Formula & Symmetry & Case & observed & Theory & Result \\
\hline
B1 MgO & - & - & shear modulus = 130.3 GPa (rock salt, single crystal, 300 K, Brillouin light scattering with XRD), Young's modulus = 303.4 GPa (ceramic), C11 = 291 GPa (single crystal), C12 = 95 GPa (cubic, single crystal, 298 K), C44 = 156.13 GPa (single crystal, 298 K), Poisson's ratio = 0.183 (300 K, isotropic average from single-crystal constants) & DFT (PBEsol) & arithmetic mean of the Voigt and Reuss shear moduli 129.0 GPa; Young's modulus (Voigt–Reuss–Hill average) 301.8 GPa; C$_{11}$ 303.6 GPa; C$_{12}$ 76.82 GPa; C$_{44}$ 140.6 GPa; Poisson's ratio ν$_H$ in the Hill approximation 0.170 \\
Pb2SSe & Pmn21 & (100) surface, 6.4 Å film & bulk PbS0.5Se0.5 (alloy, Fm-3m): band gap = 0.33 eV (300 K) & HSEsol & computed minimum vertical band gap 1.439 eV \\